Ce2Te7O17Cl2 (P2/c): theory against experiment

### Volume
| source | value | notes |
|---|---|---|
| measured | 17.18 Å³/atom | 100 K, diffraction |
| r2SCAN | 17.67 Å³/atom | calculated |